Q: What does HSE06 give for tetragonal MgAg2SiTe4 (#121)?
A: The calculated minimum direct band gap is 1.39 eV.

Task: estimate the HSE06 result for monoclinic SnGa4Se7 (#7).
Answer: calculated minimum direct band gap 2.72 eV
Experimentally, SnGa4Se7 (Pc) has a band gap of 2.55 eV.

Task: estimate the HSE06 result for monoclinic CrP2O7 (#4).
Answer: calculated minimum direct band gap 2.11 eV

Task: estimate the HSE06 result for monoclinic TaNaN2 (#8).
Answer: calculated minimum direct band gap 3.01 eV, calculated E_g (with SOC) 2.33 eV, mass density 8.10 g/cm3 and ΔE vs. competing phases -160 meV/atom

Task: estimate the HSE06 result for tetragonal Be2CaN2 (#140).
Answer: calculated minimum direct band gap 3.86 eV

Task: estimate the HSE06 result for SiTe (Cmc21).
Answer: calculated minimum direct band gap 1.07 eV

Q: What does r2SCAN0 give for monoclinic ZnBa2O3 (#15)?
A: The calculated minimum direct band gap is 5.59 eV, the mass density is 6.24 g/cm3 and the ΔE vs. competing phases is -25 meV/atom.

Task: estimate the HSE06+D3 result for orthorhombic Ag2GeSe2S (#36).
Answer: calculated minimum direct band gap 1.46 eV, mass density 5.66 g/cm3 and ΔE vs. competing phases 33 meV/atom

Task: estimate the HSE06 result for orthorhombic Hg3TeS2 (#43).
Answer: calculated minimum direct band gap 0.11 eV

Q: What does HSE06 give for tetragonal tristrontium aluminate (#139)?
A: The calculated minimum direct band gap is 3.90 eV, the mass density is 4.85 g/cm3 and the ΔE vs. competing phases is 56 meV/atom.
In the lab, Sr3Al2O6 (Pa-3) shows a band gap of 6.3 eV.

Task: estimate the HSE06 result for tetragonal Cd2HgMgSe4 (#121).
Answer: calculated minimum direct band gap 1.56 eV

Task: estimate the PBE0 result for orthorhombic MgPbF4 (#36).
Answer: calculated minimum direct band gap 7.18 eV, mass density 6.16 g/cm3 and ΔE vs. competing phases 14 meV/atom